DFT results

Task: estimate the r2SCAN meta-GGA result for KMgP (space group P4/nmm).
Answer: unit cell dimension a 4.441 Å, length of lattice vector c 7.565 Å, density 2.101 g/cm³, mean nearest-neighbour distance 2.885 Å and average distance from P to its 4 nearest neighbors 2.623 Å
When it is measured, a = 4.446, c = 7.544 Å.